Computed values

InAl2N3 (Imm2) by vdW-DF-cx => V/N 12.0 Å^3/atom
Zn2Mg3S3Se2 (Cm, #8) by vdW-DF2 => V/N 24.3 Å^3/atom
GaSnAgF6 (P3, #143), -3% biaxial strain in the (0001) plane by PBEsol+D3(BJ) (remark: doubtful: this method may have relaxed the cell to another structure than the given one) => V/N 12.2 Å^3/atom
Ge5C3 (Cm) by GFN1-xTB (tight binding) => V/N 15.5 Å^3/atom
RhAg2O2F (P-3m1, #164) by DFT (PBEsol) => V/N 12.4 Å^3/atom
LaSi3Ge2 (Imm2, #44) by DFT (r2SCAN) => V/N 19.7 Å^3/atom
magnetite (Fe3O4) (Fd-3m) by DFT (PBEsol) (remark: doubtful) => V/N 9.3 Å^3/atom [experiment: volume 10.53 Å³/atom (10 K, diffraction)]
HfSi5C6 (R3), -1.5% biaxial strain in the (0001) plane by GFN1-xTB (tight binding) => V/N 11.8 Å^3/atom